Simulation summary

formula, symmetry, system, theory, result, experiment
tetragonal PbSiAs₂, I-42d, -, DFT (r2SCAN), density 6.345 g cm⁻³; mean nearest-neighbour (NN) spacing 2.524 Å; unit-cell edge length a 6.926 Å; unit cell dimension c 8.405 Å; avg. NN distance at the Pb site (4 neighbors) 3.041 Å, -
tetragonal Zr₃SnPb₂O₉, P4/mmm, -, DFT (r2SCAN), density 7.323 g cm⁻³; mean nearest-neighbour (NN) spacing 2.249 Å; unit-cell edge length a 4.157 Å; unit cell dimension c 12.47 Å; avg. NN distance at the Zr site (6 neighbors) 2.079 Å, -
cubic GaHf₄S₈, F-43m, -, DFT (r2SCAN), density 6.143 g cm⁻³; mean nearest-neighbour (NN) spacing 2.458 Å; unit-cell edge length a 10.40 Å; avg. NN distance at the Hf site (6 neighbors) 2.562 Å, -
Zr2Pt3Pd3, Pmmm, -, DFT (r2SCAN), density 13.97 g cm⁻³; mean nearest-neighbour (NN) spacing 2.826 Å; unit-cell edge length a 4.013 Å; lattice parameter b 4.037 Å; unit cell dimension c 7.973 Å; avg. NN distance at the Zr site (12 neighbors) 2.837 Å, -
rhombohedral ordered Mg₀.₂Zn₀.₈S₀.₄Se₀.₆, R3m, -, DFT (r2SCAN), density 4.420 g cm⁻³; mean nearest-neighbour (NN) spacing 2.391 Å; unit-cell edge length a 3.965 Å; unit cell dimension c 48.57 Å; avg. NN distance at the Zn site (4 neighbors) 2.420 Å, -
rhombohedral Zn₃Cr₃O₈, R-3m, -, DFT (r2SCAN), density 5.480 g cm⁻³; mean nearest-neighbour (NN) spacing 1.972 Å; unit-cell edge length a 5.904 Å; unit cell dimension c 14.46 Å; avg. NN distance at the Cr site (6 neighbors) 1.974 Å, -
rhombohedral ordered Mg₀.₄Hg₀.₆S₀.₂Se₀.₈, R3m, -, hybrid DFT (HSE06), density 6.024 g cm⁻³; mean nearest-neighbour (NN) spacing 2.594 Å; unit-cell edge length a 4.274 Å; unit cell dimension c 52.18 Å; avg. NN distance at the Hg site (4 neighbors) 2.634 Å, -
K2H4SnS2O10, P-1, -, DFT (r2SCAN), density 2.870 g cm⁻³; mean nearest-neighbour (NN) spacing 1.507 Å; unit-cell edge length a 5.770 Å; lattice parameter b 6.249 Å; unit cell dimension c 7.529 Å; avg. NN distance at the Sn site (6 neighbors) 2.478 Å, -
HfMoFe, Imma, -, DFT-PBEsol, density 11.95 g cm⁻³; mean nearest-neighbour (NN) spacing 2.647 Å; unit-cell edge length a 5.046 Å; lattice parameter b 5.215 Å; unit cell dimension c 6.979 Å; avg. NN distance at the Hf site (16 neighbors) 3.003 Å, -
MgLa2N, P63/mmc, -, DFT (r2SCAN), density 4.961 g cm⁻³; mean nearest-neighbour (NN) spacing 2.821 Å; unit-cell edge length a 3.652 Å; unit cell dimension c 18.32 Å; avg. NN distance at the La site (3 neighbors) 2.544 Å, -
cubic Pt₂Pu, Fd-3m, -, DFT-PBEsol, density 19.19 g cm⁻³; mean nearest-neighbour (NN) spacing 2.842 Å; unit-cell edge length a 7.600 Å; avg. NN distance at the Pt site (6 neighbors) 2.687 Å, a = 7.652 Å (cubic Laves phase (MgCu2 type))
monoclinic Ta₃Bi₄LiO₁₄, C2/c, -, DFT (r2SCAN), density 8.954 g cm⁻³; mean nearest-neighbour (NN) spacing 2.009 Å; unit-cell edge length a 13.06 Å; lattice parameter b 7.628 Å; unit cell dimension c 12.23 Å; β angle of the conventional unit cell 101.6 degrees, "a = 13.016, b = 7.583, c = 12.226 Å (diffraction, on the paper's own axes)"
tetragonal SnHgZr₂, P4/mmm, -, DFT (r2SCAN), density 9.622 g cm⁻³; mean nearest-neighbour (NN) spacing 3.105 Å; unit-cell edge length a 3.171 Å; unit cell dimension c 8.611 Å; avg. NN distance at the Sn site (12 neighbors) 3.134 Å, -
CuInSe2, C2/m, P2/m order with 50% unlike pairs, DFT-PBEsol, density 7.112 g cm⁻³; mean nearest-neighbour (NN) spacing 2.648 Å, "CuInSe2 (chalcopyrite, I-42d): density = 5.77 g/cm³"
hexagonal Mn₂NiCo, P-6m2, -, DFT (r2SCAN), density 9.240 g cm⁻³; mean nearest-neighbour (NN) spacing 2.417 Å; unit-cell edge length a 2.440 Å; unit cell dimension c 15.87 Å; avg. NN distance at the Mn site (12 neighbors) 2.436 Å, -
tetragonal SnCu₂MgS₄, P-42m, -, hybrid DFT (HSE06), density 3.974 g cm⁻³; mean nearest-neighbour (NN) spacing 2.360 Å; unit-cell edge length a 5.537 Å; unit cell dimension c 5.429 Å; avg. NN distance at the Cu site (4 neighbors) 2.337 Å, -
orthorhombic SbAl₂NAs₂, Imm2, -, DFT (r2SCAN), density 4.607 g cm⁻³; mean nearest-neighbour (NN) spacing 2.256 Å; unit-cell edge length a 3.621 Å; lattice parameter b 4.148 Å; unit cell dimension c 16.30 Å; average first-shell bond length around the Al site 2.289 Å, -
Cu6MgGe, Amm2, -, DFT (r2SCAN), density 7.885 g cm⁻³; mean nearest-neighbour (NN) spacing 2.553 Å; unit-cell edge length a 7.475 Å; lattice parameter b 5.192 Å; unit cell dimension c 15.57 Å, -
rhombohedral NbCuS₃, R-3, -, DFT (r2SCAN), density 4.645 g cm⁻³; mean nearest-neighbour (NN) spacing 2.351 Å; unit-cell edge length a 6.080 Å; unit cell dimension c 16.93 Å; avg. NN distance at the S site (3 neighbors) 2.426 Å, -
orthorhombic Bi₄Sc₅Te, Immm, -, DFT (r2SCAN), density 7.340 g cm⁻³; mean nearest-neighbour (NN) spacing 2.984 Å; unit-cell edge length a 4.237 Å; lattice parameter b 5.988 Å; unit cell dimension c 21.19 Å; avg. NN distance at the Te site (6 neighbors) 3.009 Å, -
orthorhombic Ti₂Pb₂O₅, Pmmm, -, DFT (r2SCAN), density 8.046 g cm⁻³; mean nearest-neighbour (NN) spacing 2.135 Å; unit-cell edge length a 3.941 Å; lattice parameter b 3.952 Å; unit cell dimension c 7.819 Å; avg. NN distance at the Pb site (10 neighbors) 2.784 Å, -
cubic ordered Sr₀.₂₅Ca₀.₇₅Po, Pm-3m, +0.5% biaxial strain in the (110) plane, hybrid DFT (HSE06), density 5.920 g cm⁻³; mean nearest-neighbour (NN) spacing 3.316 Å; minimum first-shell distance around Po 3.316 Å; maximum first-shell Po–neighbour separation r_max 3.329 Å; lattice strain perpendicular to the (110) planes -0.375 %, -
V6SnSb, Pm-3, -, DFT (r2SCAN), density 7.615 g cm⁻³; mean nearest-neighbour (NN) spacing 2.508 Å; unit-cell edge length a 4.920 Å; avg. NN distance at the Sb site (12 neighbors) 2.743 Å, -
MgInN, P4/nmm, -, r²SCAN+rVV10, density 5.327 g cm⁻³; mean nearest-neighbour (NN) spacing 2.175 Å; unit-cell edge length a 3.066 Å; unit cell dimension c 10.16 Å; avg. NN distance at the Mg site (5 neighbors) 2.183 Å, -